Calculated properties

Compound  Symmetry  Case  Functional  Magnetization M [Bohr magnetons per atom]  experimental value
monoclinic Ni2Pt2RhRu  C2  -  PBE  0.27  -
hexagonal Fe2GeSi  P-6m2  -  PBEsol  0.57  FeSi0.5Ge0.5 (alloy, P213): saturation moment per atom 0.1 μB (polycrystal, spontaneous moment)
Co3Pt  Pm-3m  (111) surface, 4.2 Å film  r2SCAN  1.62  -
tetragonal Al2MnNi  P4/mmm  (110) slab, 7.9 Å thin film  PBEsol  0.68  -
tetragonal Co2FeNi  P4/mmm  (110) slab, 3.5 Å thin film  PBEsol  1.84  -
tetragonal Eu2SSe  P4/mmm  -  PBE  3.50  -
L10 FeNi  P4/mmm  (101) slab, 16.5 Å thin film  r2SCAN  1.80  -
tetragonal NbO4V  I-4m2  (100) slab, 5.8 Å thin film  PBEsol  0.25  -
FeB  Pnma  (001) surface, 4.0 Å film  PBEsol  0.98  -
orthorhombic Fe2Mn  Fmmm  -  PBEsol  1.63  -
NiO8ICl  R3  -  LDA  0.18  -
L12-ordered Fe3Pt  -  -  PBEsol  2.02  saturation moment per atom 2.2 μB (Cu3Au (L1_2) type, ordered, extrapolated to 0 K, magnetization)
orthorhombic O4SnV  Cmmm  (100) slab, 9.7 Å thin film  PW91  0.17  -
NiPd  -  thin (110)-oriented layer, ~9 Å thick ({100} of the parent cubic lattice), outermost Pd replaced by Cu  r2SCAN  0.51  -
epsilon-FeSi  P213  (001) slab, 11.1 Å thin film  r2SCAN  0.64  -
Ni2Pt  -  thin (110)-oriented layer, ~8 Å thick ({100} of the parent cubic lattice), outermost Pt replaced by Pd  PBEsol  0.57  -
RuCo2  C2/m  (100) surface, 9.0 Å film  r2SCAN  1.34  -
cubic CdCr4S8Zn  F-43m  -  PBE  0.86  -
FeB-type MnB  Pnma  (001) surface, 8.1 Å film  PBE  0.78  -
B2 MnNi  Pm-3m  (110) slab, 8.1 Å thin film  revPBE  2.18  -
1T-CrTe2  -  -  rVV10  0.82  saturation moment per atom 0.7 μB (magnetisation)
L10 FePt  P4/mmm  (110) slab, 9.5 Å thin film  PBEsol  1.66  -
TiVO4  I-4m2  -  LDA  0.16  -
CoNiB  Fmmm  (110) surface, 3.6 Å film  PBEsol  0.43  -